* hafnon (HfSiO₄): r2SCAN+D3(BJ) enthalpy of formation -3.49 eV per atom [lab value: formation enthalpy -2050 kJ/mol (powder, 298 K, drop solution calorimetry)]
* TaPtGa (space group F-43m), uniaxially strained by +2% along [110]: r2SCAN V/N 18.3 Å³/atom